Computed values

Formula  Symmetry  System  lab value  Functional  Remark  Result
orthorhombic indium orthovanadate  -  -  -  r²SCAN, of the electrons alone, at long wavelengths  -  optical anisotropy Δn 0.073; RI 1.966
cubic Pd2AuHg intermetallic  Fm-3m  (331) slab  -  RPBE  -  work function φ 4.59 eV
orthorhombic I5Nd3S2  Pnma  (010) slab  -  r²SCAN+rVV10  4f levels left out  VBM depth below vacuum 6.40 eV
h-AsRuZr  -  -  -  DFT (r2SCAN)  -  ΔH_f -0.94 eV atom⁻¹
orthorhombic AsLiO4Rb2  Cmc21  H(i) defect  -  derived from HSE06, and from the study of a defect (r²SCAN, against HSE06's band edges)  -  defect formation energy of hydrogen in the +1 charge state at the hydrogen donor transition level 1.96 eV
W2B  I4/mcm  (112) surface  -  DFT (PBEsol)  -  work function φ 4.33 eV
rhombohedral lutetium zinc gallium oxide (LuZnGaO4)  R3m  -  -  DFT (r2SCAN)  -  mass density 7.42 g cm⁻³; formation energy with respect to competing phases 40 meV/atom; crystal binding energy relative to isolated atoms 5.44 eV atom⁻¹
tetragonal barium tungsten oxide  -  -  -  r²SCAN+rVV10  -  electron DOS mass 4.04 m₀; m*_DOS,h 8.68 m₀; smallest vertical gap to the next band up among states near the conduction band edge 0.00 eV; m*_e along the lightest axis 1.83 m₀; largest principal value of the conduction-band effective mass tensor 6.72 m₀; splitting between the spin-up and spin-down conduction band minima 0.00 eV
Sm2RhAl4Ge2  I4/mmm  -  -  DFT (r2SCAN)  -  ΔH_f -0.85 eV atom⁻¹
triclinic BN2Ti4  P-1  -  -  DFT (r2SCAN)  -  mass density 4.91 g cm⁻³; formation energy with respect to competing phases 58 meV/atom; crystal binding energy relative to isolated atoms 6.33 eV atom⁻¹; Fermi-level density of states 0.41 per eV per atom
rhombohedral zirconium tantalum carbide (ZrTa2C2)  R-3m  (0001) slab  -  r²SCAN+rVV10  -  work function φ 5.05 eV
orthorhombic gallium orthoniobate  Cmmm  -  GaNbO4 (C2): volume = 12.59 Å³/atom (diffraction)  DFT (r2SCAN)  -  mean atomic volume 10.9 Å³ per atom
β-manganese(IV) oxide  P42/mnm  Vac(O)⁰ defect, O-rich growth conditions  -  DFT (r2SCAN)  -  E_form 3.06 eV
Sr2MnMoO6  P21/c  -  -  DFT (r2SCAN)  -  magnetic moment per atom 0.00 μB per atom
monoclinic C2NY6  C2/m  ISPIN = 1  -  DFT (r2SCAN)  -  mass density 4.72 g cm⁻³; crystal binding energy relative to isolated atoms 5.66 eV atom⁻¹; Fermi-level density of states 0.667 per eV per atom
triclinic Ag2BGaSe4  P1  ISPIN = 1  -  r²SCAN+rVV10  -  mean atomic volume 21.4 Å³ per atom